Simulation summary

Crystal & Symmetry & Case & Functional & Remark & Result & observed \\
\hline
zinc-blende InP & #216 & (110) plane strained biaxially by +1% & r2SCAN0 & - & theoretical lowest direct bandgap 2.291 eV; elastic strain energy 2.181 meV per atom; average in-plane normal stress (+ tensile, − compressive) 1.466 GPa & unstrained InP (zinc blende, F-43m): band gap = 1.34 eV (300 K) \\
delafossite CuInO2 & R-3m & - & WC & - & cell volume per atom 13.9 Å³ per atom & volume = 13.60 Å³/atom (diffraction) \\
MgYCu$_{2}$Si$_{2}$ & #164 & - & DFT-PBEsol & - & stiffness matrix element C33 130.9 GPa; stiffness matrix element C44 63.99 GPa; Drude ħω_p (rms average over x, y and z) 4.916 eV; ab-plane unscreened plasma frequency 4.698 eV; intraband plasma frequency ω$_{p}$ (E ∥ c) 5.326 eV; directionally averaged resistivity–mean free path product 13.88 10⁻¹⁶ Ω m² & - \\
Ag3SO4F & P-43m & - & BLYP & - & cell volume per atom 15.3 Å³ per atom & - \\
RbGaAsH & #156 & - & evGW@r2SCAN & - & theoretical lowest direct bandgap 2.276 eV & - \\
Ag$_{2}$HgZrS$_{2}$TeSe & #1 & - & MACE-MPA-0 (machine-learned potential) & - & minimum optical phonon frequency ω$_{min}$ at the Γ point (imaginary modes negative) 20.40 cm⁻¹ & - \\
Zr$_{3}$PdAu$_{5}$Al$_{3}$ & #44 & - & DFT-r2SCAN & - & minimum optical phonon frequency ω$_{min}$ at the Γ point (imaginary modes negative) 28.20 cm⁻¹ & - \\
KInW$_{2}$O$_{8}$ & #164 & cell parameters taken from RbInW$_{2}$O$_{8}$ & evGW0@r2SCAN & - & theoretical VBM–CBM gap 7.01 eV & - \\
In$_{3}$Ga$_{5}$P$_{2}$As$_{6}$ & #160 & (0001) plane strained biaxially by +1.6% & DFT-r2SCAN & - & unit-cell parameter a 4.149 Å; length of lattice vector c 79.85 Å; D$_{calc}$ 5.040 g/cm³; average nearest-neighbor distance 2.480 Å; shortest center-to-vertex distance in the In coordination polyhedron 2.558 Å; maximum first-shell In–neighbour separation r$_{max}$ 2.641 Å & - \\
EuAg$_{3}$Ga & #107 & - & DFT-r2SCAN & - & total magnetic moment per atom 1.45 Bohr magnetons per atom & - \\
Mn$_{2}$GeSe$_{4}$ & #65 & cell parameters taken from Mn$_{2}$SnSe$_{4}$ & MACE-MPA-0 (machine-learned potential) & - & minimum optical phonon frequency ω$_{min}$ at the Γ point (imaginary modes negative) 54.85 cm⁻¹ & - \\
MnHfF$_{6}$ & #2 & - & GW (G0W0 from r2SCAN) & - & theoretical VBM–CBM gap 7.28 eV & - \\
SrY2Al9 & R-3m & - & SevenNet-l3i5 (machine-learned potential) & - & E$_{f}$ -0.36 eV/atom & - \\
TaV$_{3}$Ga$_{2}$C$_{2}$ & #156 & - & MACE-MPA-0 (machine-learned potential) & - & minimum optical phonon frequency ω$_{min}$ at the Γ point (imaginary modes negative) 78.63 cm⁻¹ & - \\
AgZn$_{2}$Ga & #160 & strained +3.38% in shear between [1-100] and [11-20] & DFT-r2SCAN & - & theoretical VBM–CBM gap 0.00 eV & - \\
Cu2AlS3 & Cm & - & DFT (LDA) & - & electronic density of states near the Fermi level (within about 0.4 eV) 0.526 states/eV per atom & - \\
Au2AgPdIn2 & P-4m2 & - & DFT-r2SCAN & - & D$_{calc}$ 10.91 g/cm³; average nearest-neighbor distance 2.795 Å; unit-cell parameter a 4.086 Å; length of lattice vector c 7.640 Å; mean Pd-site bond distance (CN = 8) 2.841 Å & - \\
TlCdSbCl$_{6}$ & #149 & - & DFT-r2SCAN & - & cell volume per atom 31.8 Å³ per atom & - \\
HfTi$_{2}$S$_{2}$Se$_{4}$ & #156 & cell parameters taken from HfSn$_{2}$S$_{2}$Se$_{4}$ & SCAN+rVV10 & - & theoretical lowest direct bandgap 0.287 eV & - \\
Ir$_{2}$RhNi & #119 & - & DFT-HSE06 & without LO-TO splitting & highest optical phonon frequency at Γ 252 cm⁻¹ & - \\
HgZnSeTe & #24 & external pressure of 8 GPa & Stillinger-Weber (force field) & - & cell volume per atom 25.0 Å³ per atom & - \\
Pb$_{2}$Zn$_{2}$Se$_{3}$Te & #6 & - & DFT-PBEsol & - & S-wave velocity of the polycrystalline material 1.629 km/s; Debye temperature from elastic constants 178.9 K & - \\
Na$_{4}$Se$_{3}$S & #156 & - & DFT-r2SCAN & - & cell volume per atom 24.4 Å³ per atom & - \\
CuGePS & R3m & - & DFT-PBEsol & - & K$_{0}$ 88 GPa & - \\
beta-Ga$_{2}$O$_{3}$ & #12 & (010) plane strained biaxially by -1.5% & DFT-r2SCAN & - & theoretical VBM–CBM gap 3.07 eV & unstrained Ga2O3 (C2/m): band gap = 4.9 eV (direct) \\
CaZn$_{2}$La & #225 & - & DFT-PBEsol & - & room-temperature resistivity 26.3 uOhm cm & - \\
A15 V$_{3}$Ge & #223 & +2.4% strain applied along the [110] axis & DFT-PBEsol & - & theoretical VBM–CBM gap 0.00 eV & unstrained V3Ge (Pm-3n): band gap = 0 eV (a metal, no gap) \\
LaPt2Ge2 & I4/mmm & - & DFT-r2SCAN & - & electronic density of states near the Fermi level (within about 0.2 eV) 0.566 states/eV per atom; Drude ħω_p (rms average over x, y and z) 4.877 eV; ab-plane unscreened plasma frequency 4.574 eV; intraband plasma frequency ω$_{p}$ (E ∥ c) 5.433 eV; directionally averaged resistivity–mean free path product 13.71 10⁻¹⁶ Ω m²; resistivity–mean free path product in the basal plane 14.77 10⁻¹⁶ Ω m² & - \\
SrO$_{2}$ & #63 & -1% strain applied along the [100] axis & DFT-r2SCAN & - & static k value 6.5 & - \\
Zn$_{3}$SiAl & #186 & - & PET-OMat-S (machine-learned potential) & doubtful: it relaxed to a cell whose proportions differ from the given one's by over 8% & E$_{f}$ 0.13 eV/atom & - \\
K$_{3}$ScCl$_{6}$ & #148 & +2.4% strain applied along the [0001] axis & DFT-PBEsol & - & elastic strain energy 0.900 meV per atom; uniaxial stress σ (positive in tension) 0.403 GPa & - \\
RhPt$_{2}$Mg$_{3}$ & #123 & - & RPA@r2SCAN & - & E$_{f}$ -0.74 eV/atom & - \\